Simulation summary

Na2UO4 (space group Pbam), +4.5% shear strain between [010] and [100]
functional: r²SCAN+D4
calculated VBM–CBM gap: 2.10 eV

C11b NbSi2 (space group I4/mmm), +4.5% shear strain between [100] and [001]
functional: HSE03
calculated VBM–CBM gap: 0.00 eV
experiment: unstrained NbSi2 (P6222): band gap 0 eV (a metal, no gap)

TaMo (space group C2/m)
functional: r2SCAN
calculated VBM–CBM gap: 0.00 eV

RbMnSb (space group P4/nmm)
functional: HSE06
calculated VBM–CBM gap: 1.63 eV

BaCaPb (space group P4/nmm)
functional: SCAN
calculated VBM–CBM gap: 0.25 eV

Cs4Sr2Cl4IBr3 (space group Amm2)
functional: HSE06
calculated VBM–CBM gap: 5.28 eV

Rb4In4As3P (space group P1), on the lattice of K4In4As3P
functional: r²SCAN+SOC
calculated VBM–CBM gap: 0.80 eV

InAl6P7 (space group R3m), uniaxial strain ∥ [11-20]: -1%
functional: HSE06
calculated VBM–CBM gap: 1.64 eV

TiHf2VO8 (space group C222), ε_biax = +1% in the (100) plane
functional: HSE06
remark: doubtful
calculated VBM–CBM gap: 1.89 eV

Sn4Se3Te, sheet
functional: GW (G₀W₀@r²SCAN)
calculated VBM–CBM gap: 1.98 eV

SnWO5 (space group C2), +3% strain along [010], no Poisson relaxation
functional: GW (G₀W₀@HSE06)
calculated VBM–CBM gap: 4.41 eV

Na6CdSn2 (space group C2/m), -2% biaxial strain in the (100) plane
functional: LAK
calculated VBM–CBM gap: 0.00 eV

BaCa3Mg4Bi4H4 (space group I4mm)
functional: r²SCAN50
calculated VBM–CBM gap: 2.34 eV

YGaAl2N4 (space group C2/m)
functional: DD-PBE0
calculated VBM–CBM gap: 2.86 eV

paratellurite (TeO2)
functional: optPBE-vdW
calculated VBM–CBM gap: 3.11 eV
experiment: optical gap 3.69 eV (from a Tauc plot for an indirect gap, at room temperature, by diffuse reflectance, on a powder)

Hf2TiGeO8 (space group Cmmm)
functional: evGW0@PBEsol
calculated VBM–CBM gap: 4.01 eV